Calculated properties

Q: What does PET-OMat-S (machine-learned potential) give for Ruddlesden-Popper Ba2SnO4 (I4/mmm) (+1.6% biaxial strain in the (001) plane)?
A: The V/N is 17 Å³/atom.
Measurements on unstrained Ba2SnO4 (I4/mmm) find a volume of 16.17 Å³/atom (diffraction).

Q: What does GGA-PBEsol give for Sr2Fe2OS2Cl2 (I4/mmm) (+2% uniaxial strain along [001]) (remark: without LO-TO splitting)?
A: The top zone-centre optical mode is 363 cm⁻¹.

Q: What does PET-OMAD-S (machine-learned potential) give for SrAgSb (P6₃/mmc)?
A: The V/N is 27 Å³/atom.
As measured, it has a volume of 27.93 Å³/atom (diffraction).

Q: What does r²SCAN give for LiMgInO₃ (Imm2)?
A: The E_form is -2.3 eV/atom.

Q: What does GGA-PBEsol give for BaSO₄ (Cmcm) (remark: doubtful)?
A: The harmonic mean of the directional hole effective masses is 5.562 mₑ.

Q: What does r²SCAN give for VRuO₄ (Cmmm) (remark: doubtful: the cells may be in different spin or electronic states, so their differences needn't come from the stated change; without LO-TO splitting)?
A: The top zone-centre optical mode is 732 cm⁻¹.

Task: estimate the HISS+SOC result for BaRh₂GeAs (I4mm) ((001) in-plane biaxial strain of +3%, no out-of-plane cell relaxation).
Answer: calculated bandgap 0.0 eV

Task: estimate the r2SCAN+rVV10 result for CrGa2O4 (P-3m1).
Answer: net magnetization 0.5 μB/atom

Q: What does GGA-PBEsol give for Ca₂Rh₃ (Immm)?
A: The net magnetization is 0.1 μB/atom.

Task: estimate the vdW-DF2 result for wurtzite CdSe (P63mc).
Answer: V/N 32 Å³/atom
Experiment gives CdSe (P63mc) a volume of 28.05 Å³/atom (diffraction).

Task: estimate the SOGGA result for L10 PtPd (P4/mmm).
Answer: ρ0λ within the basal plane 3.854 10⁻¹⁶ Ω m², ρλ along the c-axis 4.148 10⁻¹⁶ Ω m² and energy relative to the CuPt-type phase 6.52 meV/atom

Q: What does PBEsol+U give for Pb₂MnTeO₆ (Fm-3m) (remark: not the ground state)?
A: The net magnetization is 0.5 μB/atom.